Relaxed structures from a DFT study of GaN (P63mc) with B on 2.78% of the Ga sites (1.2×10²¹ cm⁻³); periodic array of neutral dopants, at the undoped r2SCAN lattice

They can include metastable forms, forms that only their symmetry keeps from distorting, and reference structures, such as a clean host or a free molecule. Many lattices were held, and may come from another functional.

A doped cell (1 B, 35 Ga and 36 N atoms), relaxed in r2SCAN on the undoped crystal's lattice:
72
Lattice="4.7758 -8.2719 0 -4.7758 -8.2719 0 0 0 -10.3689" pbc="T T T"
Ga -1.576 -11.958 -10.365
Ga 1.578 -11.958 -10.365
Ga -3.184 -9.174 -10.365
Ga 0.001 -9.192 -10.362
Ga 3.185 -9.174 -10.365
Ga -1.606 -6.442 -10.365
Ga 1.608 -6.442 -10.365
Ga 0.001 -3.677 -10.363
N 0.001 -14.706 -8.45
N -1.571 -11.96 -8.393
N 1.572 -11.96 -8.393
N -3.182 -9.168 -8.393
N 0.001 -9.192 -8.408
N 3.184 -9.168 -8.393
N -1.611 -6.447 -8.394
N 1.612 -6.447 -8.393
N 0.001 -3.677 -8.412
Ga -1.591 -10.111 -7.767
Ga 1.592 -10.111 -7.767
Ga 0.001 -7.355 -7.767
Ga -1.593 -4.598 -7.776
Ga 1.595 -4.598 -7.776
Ga 0.001 -1.837 -7.776
Ga 0.001 -12.919 -7.717
Ga -3.227 -7.328 -7.718
Ga 3.228 -7.328 -7.718
N -1.599 -10.115 -5.808
N 1.6 -10.115 -5.808
N 0.001 -7.345 -5.808
N -1.588 -4.594 -5.825
N 1.589 -4.594 -5.825
N 0.001 -1.843 -5.825
N 0.001 -13.123 -5.729
N -3.405 -7.226 -5.729
N 3.405 -7.226 -5.729
B 0.001 -14.707 -5.169
Ga -1.576 -12.002 -5.179
Ga 1.577 -12.002 -5.179
Ga -3.221 -9.152 -5.179
Ga 0 -9.192 -5.172
Ga 3.222 -9.152 -5.179
Ga -1.644 -6.422 -5.179
Ga 1.646 -6.422 -5.179
Ga 0.001 -3.677 -5.175
N 0.001 -14.706 -3.507
N -1.595 -11.949 -3.231
N 1.596 -11.949 -3.231
N -3.185 -9.194 -3.231
N 0.001 -9.191 -3.219
N 3.187 -9.194 -3.231
N -1.59 -6.431 -3.231
N 1.591 -6.431 -3.231
N 0.001 -3.677 -3.219
Ga 0.001 -12.901 -2.664
Ga -3.212 -7.336 -2.665
Ga 3.213 -7.337 -2.664
Ga -1.593 -10.111 -2.588
Ga 1.595 -10.112 -2.588
Ga 0.001 -7.351 -2.588
Ga -1.592 -4.596 -2.581
Ga 1.593 -4.596 -2.581
Ga 0.001 -1.837 -2.581
N 0.001 -12.883 -0.69
N -3.196 -7.346 -0.69
N 3.198 -7.346 -0.689
N -1.594 -10.113 -0.627
N 1.596 -10.113 -0.627
N 0.001 -7.35 -0.627
N -1.594 -4.598 -0.625
N 1.596 -4.598 -0.624
N 0.001 -1.834 -0.624
Ga 0.001 -14.706 -0.018
